DFT results

When TiMoN (I41md) is calculated with DFT (PBEsol) (remark: without LO-TO splitting), the highest zone-center phonon is 638 cm-1. We ran DFT (PBEsol) on rock salt TiC (Fm-3m) and found that its lattice constant a is 4.295 Å, its density is 5.021 g/cm³ and its mean distance to the nearest neighbour is 2.147 Å. In experiments on it, a = 4.328 Å (B1 (NaCl), MC_x) and the density is 4.93 g/cm³ (cubic, 293 K). When K2PdC2 (P-3m1) (uniaxial strain ε = +1% along [0001]) is calculated with DFT (PBEsol), the mean transverse strain is -0.195 %. When LuAuGe (P6_3mc) is calculated with DFT (PBEsol), the Drude plasma energy (mean over directions) is 1.709 eV, the Drude plasma energy (in the basal plane) is 1.884 eV, the Drude plasma energy (along c) is 1.289 eV, the resistivity times mean free path, ρλ (mean over directions) is 79.93 10⁻¹⁶ Ω m², the resistivity times mean free path, ρλ (in the basal plane) is 67.92 10⁻¹⁶ Ω m² and the resistivity times mean free path, ρλ (along c) is 123.7 10⁻¹⁶ Ω m². When rock-salt CaSe (Fm-3m) is calculated with AM05, the calculated band gap is 1.9 eV. As measured, it has a band gap of 3.85 eV (NaCl structure, 2 K, indirect, X-Gamma). We ran DFT (PBEsol) on TaNbMoP3 (P-6) and found that its volume is 15 Å³/atom. We ran DFT (PBEsol) on ordered ZnS0.5Se0.5 (P3m1) and found that its lattice constant a is 3.875 Å, its lattice constant c is 6.370 Å, its density is 4.847 g/cm³, its mean distance to the nearest neighbour is 2.348 Å, its shortest distance from Se to its first shell of neighbours is 2.409 Å and its longest distance from Se to its first shell of neighbours is 2.443 Å. We ran PET-OMAD-S (machine-learned potential) on In3BP4 (P-43m) (remark: doubtful) and found that its mean lattice thermal conductivity at 300 K is 23.00 W/(m K) and its mean lattice thermal conductivity at 300 K with a single isotope of each element is 23.12 W/(m K). When zinc blende CdS (F-43m) (external pressure of 0.5 GPa) is calculated with DFT (LDA), the calculated band gap is 0.9 eV. In the lab, CdS (sphalerite, F-43m) at ambient pressure shows a band gap of 2.42 eV (298 K). We ran r²SCAN+D3(BJ) on cubic BN and found that its volume is 6 Å³/atom. Measurements on it find a volume of 5.91 Å³/atom (diffraction). We ran DFT (LDA) on ZrGeSb (P4/nmm) (on the lattice of TiGeSb) and found that its density of states within about 0.2 eV of the Fermi level is 0.290 states/eV per atom. We ran DFT (r2SCAN) on Ag (Fm-3m) (+0.75% biaxial strain in the (001) plane) (remark: doubtful) and found that its density of states within about 0.2 eV of the Fermi level is 0.259 states/eV per atom. We ran DFT (r2SCAN) on A15 Nb3Sn (Pm-3n) (biaxially strained by +0.5% in the (001) plane) and found that its density is 8.834 g/cm³, its mean distance to the nearest neighbour is 2.697 Å, its shortest distance from Sn to its first shell of neighbours is 2.962 Å, its longest distance from Sn to its first shell of neighbours is 2.972 Å and its strain normal to the (001) plane is -0.916 %. In experiments on unstrained Nb3Sn (Pm-3n), the density is 8.91 g/cm³ (x-ray lattice parameters). We ran GW (G0W0@PBE) on NaNbSe2 (P6_3/mmc) and found that its calculated smallest direct gap is 1.597 eV. We ran DFT (PBEsol) on ordered CdS0.5Se0.5 (P-4m2) and found that its volume is 26 Å³/atom. We ran DFT (PBEsol) on NiAs-type IrSn (P6_3/mmc) (biaxially strained by +0.8% in the (0001) plane) and found that its volume is 19 Å³/atom. In experiments on unstrained IrSn (P63/mmc), the volume is 19.05 Å³/atom (diffraction).